DFT results

In the lab, NaCuO (I4/mmm) shows a volume of 15.27 Å³/atom (diffraction).
Q: What does r²SCAN+U give for sodium copper oxide (NaCuO) (I4/mmm, No. 139)?
A: The atomic volume is 14.9 Å³ per atom.

Task: estimate the r²SCAN+rVV10 result for skutterudite Rh2Ge3Se3.
Answer: atomic volume 19.6 Å³ per atom

Q: What does r²SCAN give for GaLaTeO6 (P-31c, No. 163)?
A: The atomic volume is 13.4 Å³ per atom.

Experiment gives NbTe2 (C2/m) a volume of 26.20 Å³/atom (diffraction).
Q: What does vdW-DF3-opt2 give for 1T-NbTe2 (P-3m1)?
A: The atomic volume is 26.3 Å³ per atom.